Calculated properties

WTi2IrO8 (No. 35), under uniaxial strain of +1.5% in the [001] direction | DFT-r2SCAN | atomic volume 10.9 Å^3/atom
NbV4Co (No. 216) | DFT-r2SCAN (remark: doubtful) | atomic volume 14.1 Å^3/atom
Nb11Mo (No. 71) | DFT-HSE06 | atomic volume 17.6 Å^3/atom
Ni2In3 (No. 164), under uniaxial strain of -1.5% in the [11-20] direction | DFT-r2SCAN | atomic volume 17.5 Å^3/atom; vs measured: unstrained Ni2In3 (P-3m1): volume 17.65 Å³/atom (diffraction)
Rb4HfSe4 (I-42m), +2.25% biaxial strain in the (001) plane | DFT-PBEsol | atomic volume 49.4 Å^3/atom
Li2TeCl6 (No. 162), ordered P-31m structure with 33% unlike-atom pairs | DFT (LDA) | atomic volume 19.8 Å^3/atom
Cs3RbOI2 (Immm), -1% biaxial strain in the (001) plane | DFT-r2SCAN | atomic volume 45.0 Å^3/atom
ZnTi2Te4 (No. 12) | DFT-HSE06 | atomic volume 24.6 Å^3/atom
Mg2SnSiN4 (No. 121), at 1.5 GPa | TPSS | atomic volume 12.1 Å^3/atom
MgGaAlSe2TeS (No. 1), ordered P1 structure with 67% unlike-atom pairs | DFT-PBEsol | atomic volume 25.8 Å^3/atom
CdSn2Se3 (Immm) | PET-OMat-S (machine-learned potential) | atomic volume 26.5 Å^3/atom
W2TiMoTe8 (No. 156), under uniaxial strain of -1.6% in the [1-100] direction | r²SCAN+rVV10 | atomic volume 26.1 Å^3/atom
Pb2SeTe (No. 156) | r²SCAN+rVV10 | atomic volume 39.4 Å^3/atom
Nb2MoReSe8 (No. 156) | SCAN+rVV10 | atomic volume 21.4 Å^3/atom
MgNi2Al (No. 194) | DFT-HSE06 | atomic volume 13.8 Å^3/atom
Ti3IrCu2Al3 (No. 189), at 12 GPa | DFT-r2SCAN | atomic volume 14.1 Å^3/atom
WPd3 (No. 221) | PET-OMat-S (machine-learned potential) | atomic volume 15.3 Å^3/atom
Ga4AlInN6 (No. 65) | DFT-PBEsol | atomic volume 9.8 Å^3/atom
C6H8O4 (P1) | rVV10 | atomic volume 8.7 Å^3/atom; vs measured: volume 9.21 Å³/atom (293 K, diffraction)
Cd5S3SeTe (No. 160) | DFT-PBEsol | atomic volume 21.6 Å^3/atom
Ag8SbP2 (No. 12) | optPBE-vdW | atomic volume 19.6 Å^3/atom
ZrS2Br2 (C2/m) | rev-vdW-DF2 | atomic volume 26.3 Å^3/atom
MnFePt4Ga2 (No. 123) | MACE-MPA-0 (machine-learned potential) | atomic volume 14.8 Å^3/atom
Mg2Zn2S3Se (No. 160) | DFT-r2SCAN | atomic volume 21.8 Å^3/atom